First-principles data

1. kyanite (Al₂SiO₅), +1.5% uniaxial strain along [010]: PBEsol calculated lowest direct bandgap 5.547 eV [experiment: unstrained Al2SiO5 (kyanite, P-1): band gap 9.4 eV (300 K, normal-incidence specular reflectance)]
2. C13H17I2N5O2Pt in P-1: HSE06+D3(BJ) calculated lowest direct bandgap 2.879 eV, directional harmonic mean hole mass ⟨1/m_h*⟩⁻¹ 4.791 m0
3. Cs₂Rb₂Au₂PAs in Pm, No. 6: PBEsol calculated lowest direct bandgap 0.832 eV
4. C₆H₄BrAsO₂ in P1, No. 1, at 2 GPa: HSE06+D3 calculated lowest direct bandgap 3.519 eV
5. C5H5N3O in P-1, at 2 GPa: vdW-DF calculated lowest direct bandgap 2.261 eV
6. Cs₂Te₃ in Cmc2₁, No. 36, -1% uniaxial strain along [100]: HSE06@PBE calculated lowest direct bandgap 1.179 eV
7. MgZn₇Te₈ in I4̄2m, No. 121: r2SCAN0 calculated lowest direct bandgap 3.188 eV
8. Cu₂CdSnTe₄ in I4̄2m, No. 121, +2% uniaxial strain along [110]: HSE06 calculated lowest direct bandgap 0.614 eV
9. SrCaMgPAs in Cmc2₁, No. 36, +2.4% biaxial strain in the (100) plane: PBEsol calculated lowest direct bandgap 1.381 eV
10. C16H24Cl2N2O4 in P-1, -1% biaxial strain in the (001) plane: HISS calculated lowest direct bandgap 2.957 eV
11. ZnPbSeTe in P3m1, No. 156, on the lattice of ZnHgSeTe: HSE06 calculated lowest direct bandgap 0.918 eV
12. In₂Al₄As₅Bi in P3m1, No. 156, -2.25% biaxial strain in the (0001) plane, other dimensions held: OFR2 (remark: doubtful: the gap is so narrow that the bands may be crossed or inverted) calculated lowest direct bandgap 0.112 eV
13. InAl₃As₃P in Amm2, No. 38, +4.5% shear strain between [100] and [001]: revTPSS calculated lowest direct bandgap 1.127 eV
14. ZnHfO3 in R3c: HSE06 calculated lowest direct bandgap 5.435 eV
15. MoTe₂ in P6̄m2, No. 187, at 2 GPa: AK13 calculated lowest direct bandgap 1.091 eV [experiment: MoTe2 (P63/mmc) at ambient pressure: smallest direct gap 1.06 eV (spectroscopic ellipsometry)]
16. SnGeSc₄S₈ in R3m, No. 160: PBEsol0 calculated lowest direct bandgap 2.316 eV
17. SbScO₃ in R3m, No. 160: PBEsol calculated lowest direct bandgap 3.456 eV
18. Mg₂SnO₄ in C2/m, No. 12: r2SCAN+SOC calculated lowest direct bandgap 3.552 eV
19. YTaO₄ in P4̄m2, No. 115: PBE0@PBE calculated lowest direct bandgap 5.411 eV [experiment: YTaO4 (C2/c): band gap 5.0 eV (transmittance)]
20. NaCd₂InS₄ in I4̄2m, No. 121, on the lattice of AgCd2InS4: revM06 calculated lowest direct bandgap 4.151 eV
21. ZrSnS₂Se₂, two-dimensional crystal, +0.5% biaxial strain in its plane: r2SCAN+rVV10 calculated lowest direct bandgap 0.726 eV
22. PbLaAgS₂Se in Cmcm, No. 63: evGW@r2SCAN calculated lowest direct bandgap 2.566 eV
23. C₈H₂₄Al₂N₂ in P2₁/c, No. 14: LDA calculated lowest direct bandgap 5.080 eV
24. C₆H₄BrPO₂ in P1, No. 1, at 2 GPa: r2SCAN+rVV10 calculated lowest direct bandgap 3.068 eV